[r2SCAN meta-GGA] ordered Cd₀.₈Zn₀.₂S₀.₆Se₀.₄ [Imm2]: mean electron effective mass = 0.13 electron masses
[DFT (PBEsol)] α-NaFeO2-type SrHfN₂: volume = 14.0 Å³ per atom
[MACE-MPA-0 (machine-learned potential)] CoRh₂In [Fm3̄m]: bulk modulus = 175 GPa
[optB88-vdW] Zr₄CuGa [I422]: density of states within about 0.4 eV of the Fermi level = 1.085 states/eV per atom
[DFT-LDA] YNi₄Cu [F4̄3m]: formation energy = -0.29 eV per atom
[PBEsol+SOC] FeIr2Rh [I-4m2], at 4 GPa: calculated band gap = 0.00 eV
[DFT (PBEsol)] CaLa₂PtAl₃Ge₂ [Amm2]: calculated band gap = 0.00 eV
[DFT (PBEsol)] MgCu2-type BaPd₂ (remark: doubtful): resistivity at 300 K = 32.4 μΩ cm
[DFT (PBEsol)] TaGaP [P4/nmm]: density of states within about 0.2 eV of the Fermi level = 0.369 states/eV per atom
[HSE06 hybrid DFT] BaRhAsO₆ [P312]: lattice constant a = 5.046 Å, lattice constant c = 5.768 Å, density = 5.368 g/cm³, mean distance to the nearest neighbour = 1.939 Å
[r2SCAN meta-GGA] CdAuSn [F4̄3m]: lowest optical phonon at the zone centre (negative if imaginary) = 108.6 cm⁻¹, electron-phonon coupling constant λ = 0.385, electrons' mean free path at 300 K = 15.29 nm
[PET-OMAD-S (machine-learned potential)] VRuAs [F4̄3m]: formation energy = -0.33 eV per atom
[r2SCAN meta-GGA] ordered AlSb₀.₄As₀.₆ [Cm]: calculated band gap = 1.29 eV
[DFT (PBEsol)] MgZnZrTiN4 [P2/m]: volume = 10.5 Å³ per atom
[vdW-DF-cx] CaCd₂Zn₂Te₅ [R3m], +0.75% uniaxial strain along [0001]: calculated band gap = 0.79 eV
[DFT (PBEsol)] Sc₂GaAl₃N₆ [P3m1]: mean electron effective mass = 0.48 electron masses
[GW (G0W0 from r²SCAN)] Cs₂Rb₂AuBr₃ [Cmmm]: calculated band gap = 5.66 eV
[r2SCAN meta-GGA] MoSi [P4/nmm]: bulk modulus = 233 GPa
[rVV10] Hf2TiSe3Te3 [P3m1], +1.5% uniaxial strain along [11-20]: lowest optical phonon at the zone centre (negative if imaginary) = 17.91 cm⁻¹
[HSE06 hybrid DFT] awaruite (Ni₃Fe), -2% uniaxial strain along [110]: net magnetic moment = 1.52 μB per atom [expt.: unstrained Ni3Fe (Cu3Au type, Pm-3m): saturation moment per atom 1.2 μB (0 K, ordered state)]
[DFT-LDA] Ag₅Sn [C2]: volume = 16.9 Å³ per atom
[r²SCAN+D3(BJ)] HfSnS₂Se₂ [Cm]: density = 5.847 g/cm³, mean distance to the nearest neighbour = 2.589 Å, lattice constant a = 13.66 Å, lattice constant b = 3.710 Å, lattice constant c = 6.498 Å, β of the conventional cell = 116.4 °
[PET-OMat-S (machine-learned potential)] ScNbRh₄ [F4̄3m] (remark: without LO-TO splitting): highest zone-center phonon frequency = 323 cm⁻¹
[optPBE-vdW] MgAl₂Te₄ [P4/nbm]: lowest optical phonon at the zone centre (negative if imaginary) = -96.53 cm⁻¹
[r2SCAN meta-GGA] LuAu₂In₂ [I4/mmm], on the lattice of LaAu2In2: calculated band gap = 0.00 eV
[OFR2] B₂PSb [R3m], at 12 GPa: volume = 13.7 Å³ per atom
[DFT-LDA] RbAs [Cmcm]: volume = 32.4 Å³ per atom [expt.: RbAs (P212121): volume 34.27 Å³/atom (diffraction)]
[DFT (PBEsol)] Ag4SnSb [C2/m]: lowest optical phonon at the zone centre (negative if imaginary) = 35.15 cm⁻¹
[GFN1-xTB (tight binding)] ordered Ga₀.₂₅Al₀.₇₅P₀.₅As₀.₅ [Amm2]: volume = 21.8 Å³ per atom
[DFT (PBEsol)] PdNiInSn [F4̄3m] (remark: without LO-TO splitting): highest zone-center phonon frequency = 147 cm⁻¹
[HSE06 hybrid DFT] ordered Ba₂Mg₁.₅Zn₀.₅Al [Cm]: density of states within about 0.4 eV of the Fermi level = 0.615 states/eV per atom, highest zone-centre vibration of the computed cell = 267.3 cm⁻¹, energy of mixing from Ba2Zn2Al and Ba2Mg2Al in the Immm structure = 8.848 meV/atom
[DFT-LDA] Zr₃Ag [Pm3̄n], on the lattice of Zr3Zn: density of states within about 0.2 eV of the Fermi level = 1.306 states/eV per atom